Compound; Space group; System; experimental value; Method; Remark; Result
Bi2InSbTe6; -; sheet, +2% biaxial strain in its plane; -; DFT-PBEsol; doubtful; electron affinity χ 4.71 eV
CdZn3O4; P-43m, no. 215; -; -; DFT (LDA); -; compression modulus 151 GPa
Ru2B3; P6_3/mmc, no. 194; ε_biax = -1% in the (10-10) plane; unstrained Ru2B3 (P63/mmc): volume 9.36 Å³/atom (diffraction); DFT-r2SCAN; -; cell volume per atom 9.3 Å3/atom
Sb2S3; -; ultrathin sheet, -2% in-plane uniaxial strain perpendicular to the shortest lattice vector; -; DFT-PBEsol; -; E_vac − E_VBM 5.37 eV
Sr3GaN3; P63/m; -; volume 19.25 Å³/atom (235 K, diffraction); PET-OMat-S (machine-learned potential); -; cell volume per atom 19.6 Å3/atom
TiWO5; Pmn2_1, no. 31; under uniaxial strain of +2% in the [010] direction; -; DFT-PBE; -; theoretical minimum direct energy gap 2.185 eV
Ru2IrCuAl4; Pmmm, no. 47; ε_biax = +0.75% in the (100) plane; -; DFT-PBE; -; theoretical energy band gap 0.00 eV
Cd2ZnTe3; Imm2, no. 44; ε_biax = -3% in the (010) plane; -; DFT-PBEsol; doubtful; E(ε) − E(0) 13.89 meV/atom
Fe2CoPt; Cmcm; -; -; DFT-PBEsol; -; E_f -0.04 eV per atom
HfTi2Nb2N5; R3m, no. 160; -; -; MACE-MPA-0 (machine-learned potential); without LO-TO splitting; highest-frequency Γ mode without LO–TO splitting 544 cm^-1
K2ZrWO6; P4/mmm, no. 123; ε_biax = -0.8% in the (100) plane; -; PET-MAD-S 1.6 (machine-learned potential); -; cell volume per atom 13.2 Å3/atom
HfW2TiO8; Cmmm, no. 65; -; -; DFT-r2SCAN; -; theoretical energy band gap 0.00 eV
O3-NaScO2; -; ε_biax = +1.5% in the (0001) plane; -; DFT-PBEsol; -; static dielectric constant ε0 17.6
TaVC2; P-6m2, no. 187; -; -; MS2; -; near-Fermi-level density of states (DOS, window half-width ≈ 0.2 eV) 0.463 states/eV per atom
omeiite (OsAs2); Pnnm; +1.5% biaxial strain in the (010) plane; -; DFT-PBEsol; -; "distance from Os to its farthest first-shell neighbor 2.503 Å; strain along the (010) plane normal -0.575 %"
YSc2InN4; P2/m, no. 10; ε_biax = +0.75% in the (001) plane; -; DFT-PBEsol; -; cell volume per atom 12.4 Å3/atom
cristobalite-type BPO4; -; ε_biax = +1.6% in the (001) plane; -; DFT (LDA); -; theoretical minimum direct energy gap 7.244 eV
CsBrF6; R-3, no. 148; under uniaxial strain of -2.25% in the [0001] direction; -; DFT-PBEsol; -; static dielectric constant ε0 6.5
In2Ga2As3Sb; Pm, no. 6; -; -; PET-MAD-S 1.6 (machine-learned potential); -; cell volume per atom 27.0 Å3/atom
CuPbP2; I-42d, no. 122; -; -; PET-OMat-S (machine-learned potential); -; cell volume per atom 22.8 Å3/atom
Pb3ZrHf2O9; P4mm, no. 99; -; -; DFT-PBE; -; CBM effective mass 0.31 m_e
Cs3CrGe2O7; C2/c; -; -; PBE+U; -; cell volume per atom 21.4 Å3/atom
HfZrTiSe6; -; ultrathin sheet, biaxial strain ε∥ = +1.2%; -; DFT-PBE; -; "mean distance to the closest neighbouring atom 2.637 Å; thickness between the outermost atoms 3.179 Å; minimum first-shell distance around Hf 2.671 Å; distance from Hf to its farthest first-shell neighbor 2.705 Å"
HfPtS4; P2/m; -; -; PET-MAD-S 1.6 (machine-learned potential); doubtful: it includes the strain energy of another functional's geometry; E_f -1.05 eV per atom